Simulation summary

We ran r2SCAN+D3(BJ) on As2S7 (No. 2) (keeping the P2S7 lattice) and found that its mean distance to the closest neighbouring atom is 2.091 Å and its mean As-site bond distance (CN = 4) is 2.205 Å.
We ran r2SCAN+SOC on CsCl-type FeAl ([110] axis strained uniaxially by +2%) (remark: doubtful: the run may have ended in a false, metastable or unconverged electronic or spin state) and found that its density of states N(E) averaged over approximately EF ± 0.2 eV is 1.308 states/eV per atom, its highest spin moment of any atom is 1.803 μ_B and its maximum on-site orbital magnetic moment (absolute value) is 0.069 μ_B. Experimentally, unstrained FeAl (Pm-3m) has an ordered moment of 0 μB (for Fe).
When Pd8Cu (No. 139) is calculated with MACE-MPA-0 (machine-learned potential), the VRH shear modulus G is 48.46 GPa, the Hill Young's modulus EH is 130.7 GPa, the elastic stiffness c11 is 231.4 GPa, the elastic stiffness c12 is 74.45 GPa, the elastic stiffness c13 is 127.1 GPa and the elastic stiffness c33 is 173.4 GPa.
We ran DFT-r2SCAN on Mn3Ni7 (No. 12) (remark: not the ground state) and found that its E_f is -0.19 eV/atom.
We ran PBEsol+SOC on Ni7Au2 (No. 162) and found that its computed energy band gap is 0.00 eV.
When SiGe3N4O2 (No. 1) (+1.5% biaxial strain parallel to (001)) is calculated with DFT-HSE06, the maximum distance from N to its first-shell neighbors is 1.842 Å and the lattice strain perpendicular to the (001) planes is -0.868 %.
We ran DFT (LDA) on SiH4 (No. 217) and found that its volume per atom is 10.6 Å^3/atom.
When beta-O (R-3m) is calculated with DFT (LDA), the highest spin moment of any atom is 0.556 μ_B.